Computed values

PBEsol gives HgZn2SeTe2 (P3m1) an average volume per atom of 28.2 Å³/atom.
MACE-MPA-0 (machine-learned potential) gives rhombohedral perovskite potassium niobate an average volume per atom of 13.7 Å³/atom. In experiments on KNbO3 (P4mm), the volume is 12.98 Å³/atom (diffraction).